{"formula": "Al5Cu3Co", "sg": "P2/m", "case": "under 2 GPa", "xc": "SevenNet-0 (machine-learned potential)", "volume [Å3/atom]": 15.2}
{"formula": "NiCo2Fe3", "sg": "P4/mmm", "xc": "DFT (r2SCAN)", "density of states N(E) averaged over approximately EF ± 0.2 eV [states/eV per atom]": 0.801, "spin polarization ratio near the Fermi energy [%]": -66.23, "maximum local spin moment [μ_B]": 3.001}
{"formula": "hcp Ir", "sg": "P63/mmc", "case": "at 20 GPa", "xc": "GFN1-xTB (tight binding)", "volume [Å3/atom]": 14.3, "expt.": "Ir (Fm-3m) at ambient pressure: volume 14.15 Å³/atom (diffraction)"}
{"formula": "CoPd", "sg": "C2/m", "case": "+1% biaxial strain in the (100) plane, other dimensions held", "xc": "DFT (PBE)", "average distance from each atom to its closest neighbor [Å]": 2.553, "shortest Co–neighbor distance in the first coordination shell [Å]": 2.470, "d_max from Co to its first coordination shell [Å]": 2.978}
{"formula": "Cr2Te3", "sg": "R-3", "xc": "DFT (PBE)", "formation energy [eV per atom]": -0.21}
{"formula": "ordered Rb0.5Na0.5PbCl3", "sg": "P4/mmm", "xc": "DFT (LDA)", "calculated smallest direct gap [eV]": 1.455}
{"formula": "ordered AlAs0.5Sb0.5", "sg": "R3m", "case": "uniaxial [11-20] strain of +3%, laterally clamped", "xc": "DFT (PBE)", "remark": "without LO-TO splitting", "top zone-centre optical mode [cm⁻¹]": 337}
{"formula": "tetragonal strontium zirconium trioxide", "case": "+0.8% uniaxial strain parallel to [001]", "xc": "BLYP", "energy relative to the unstrained structure [meV/atom]": 0.762, "longitudinal stress in uniaxial tension (+) or compression (−) [GPa]": 2.052}
{"formula": "In2Cu", "sg": "Fm-3m", "xc": "DFT (PBEsol)", "crystal density [g/cm3]": 7.929, "average distance from each atom to its closest neighbor [Å]": 2.712, "cell length a [Å]": 6.262, "average nearest-neighbor distance at the 4-coordinate In site [Å]": 2.712}
{"formula": "AgCuSn", "sg": "I4mm", "case": "at 16 GPa", "xc": "DFT (r2SCAN)", "cell length a [Å]": 3.370, "unit-cell parameter c [Å]": 8.264, "crystal density [g/cm3]": 10.27, "average distance from each atom to its closest neighbor [Å]": 2.680, "average nearest-neighbor distance at the 14-coordinate Sn site [Å]": 2.935}
{"formula": "RhRu11", "sg": "Amm2", "case": "ε_biax = +2.4% in the (010) plane", "xc": "PET-OMat-S (machine-learned potential)", "volume [Å3/atom]": 14.3}
{"formula": "Ti2TaNbN4", "sg": "P2/m", "case": "at 4 GPa", "xc": "DFT (r2SCAN)", "density of states N(E) averaged over approximately EF ± 0.2 eV [states/eV per atom]": 0.420}
{"formula": "CuCdGe2O6", "sg": "R3", "xc": "DFT (LDA)", "remark": "doubtful: the run may have ended in a false, metastable or unconverged electronic or spin state", "magnetic moment [Bohr magnetons per atom]": 0.00}
{"formula": "fluorite-type cobalt disilicide", "sg": "Fm-3m", "xc": "DFT (PBE)", "compression modulus [GPa]": 179, "expt.": "CoSi2 (Fm-3m): bulk modulus 158 GPa (298 K, 660 Å film on Si(100), from fitted C11 and C12, Brillouin scattering)"}
{"formula": "Ni2SrAs2", "sg": "P4/nmm", "xc": "BLYP", "density of states N(E) averaged over approximately EF ± 0.2 eV [states/eV per atom]": 0.641}
{"formula": "ordered Ga0.25In0.25Al0.5N", "sg": "P2/m", "xc": "DFT (r2SCAN)", "calculated smallest direct gap [eV]": 2.089}